First-principles data

[HSE06] Ba3Si4 in P4_2/mnm, neutral Si vacancy (V(Si)) (3-fold site), 28 atoms/cell: calculated largest gap near E_F = 0.219 eV, calculated energy separation between the highest filled and lowest empty states = 0.219 eV
[PBE] rocksalt NaF, (0 0 1) surface, 11.3 Å thick film: calculated energy gap = 5.84 eV; vs measured: bulk NaF (Fm-3m): band gap = 11.5 eV
[r2SCAN+D3(BJ)] Sb2SSeTe in R3m (remark: doubtful: it includes the strain energy of another functional's geometry): ΔH_f = -0.23 eV atom⁻¹
[PBEsol] A15 Nb3Sn in Pm-3n, substitutional Zr impurity at the Nb site (Zr(Nb)), x_Zr = 16.7% (remark: doubtful: the average over energy may be far from the value at the Fermi level itself, and can even change the other way): near-Fermi-level density of states (DOS, window half-width ≈ 0.4 eV) = 1.214 states/eV per atom
[PET-OMat-S (machine-learned potential)] Ti4In2CN in P-3m1, neutral Ti vacancy (V(Ti)) (next to 3 C), 32-atom supercell, referenced to the pure elements: E_f = 4.55 eV
[r²SCAN] ordered Sc0.5Ga0.5N in P4/mmm: mean atomic volume = 10.6 Å3/atom
[PW91] Mg4SiGe in P4/mmm (remark: doubtful: it includes the strain energy of another functional's geometry): Mg2Si–Mg2Ge mixing energy (Fm-3m endmembers as reference) = 0.168 meV atom⁻¹
[PBEsol] AlAs, (110) slab, ≈10-Å-thick layer: CBM depth below vacuum = 4.61 eV
[PBE+D3(BJ)] α-MgCl2 in R-3m: calculated minimum direct band gap = 5.560 eV; vs measured: band gap = 9.2 eV
[PBE] CdTe, (1 1 0) surface, 4.7 Å thick film: specific surface energy = 0.17 J/m2
[HSE06@PBE] ordered TlGaSe0.5Te1.5 in Fmm2, neutral Te vacancy (V(Te)) (site 2 of 2), 32 atoms/cell: calculated largest gap near E_F = 0.633 eV, calculated energy separation between the highest filled and lowest empty states = 0.633 eV
[RPBE] LiI in Fm-3m, (001) surface, 14.8 Å film: CBM depth below vacuum = 1.27 eV; vs measured: LiI (Fm-3m): electron affinity = 1.4 eV
[PBE] CuZn3 in P6_3/mmc: calculated energy gap = 0.00 eV
[LDA] ordered Ge0.5Si2.5N4 in Pm, substitutional C impurity at the N site (C(N)) (site 1 of 8), x_C = 6.25% (remark: doubtful: the moment doesn't fit the electron count, so bands are partly filled on this k-mesh): total spin magnetic moment of the cell = 0.500 μB, maximum spin magnetic moment on a single atom = 0.189 μB
[rev-vdW-DF2] ordered Hf0.5Ti0.5S2 in P3m1, substitutional vanadium impurity at the Ti site, 1 of 4 replaced: total spin magnetic moment of the cell = 1 μB, maximum spin magnetic moment on a single atom = 0.895 μB
[PBEsol+D3] CuPt-ordered GaP0.5As0.5 in R3m: ΔH_f = -0.34 eV atom⁻¹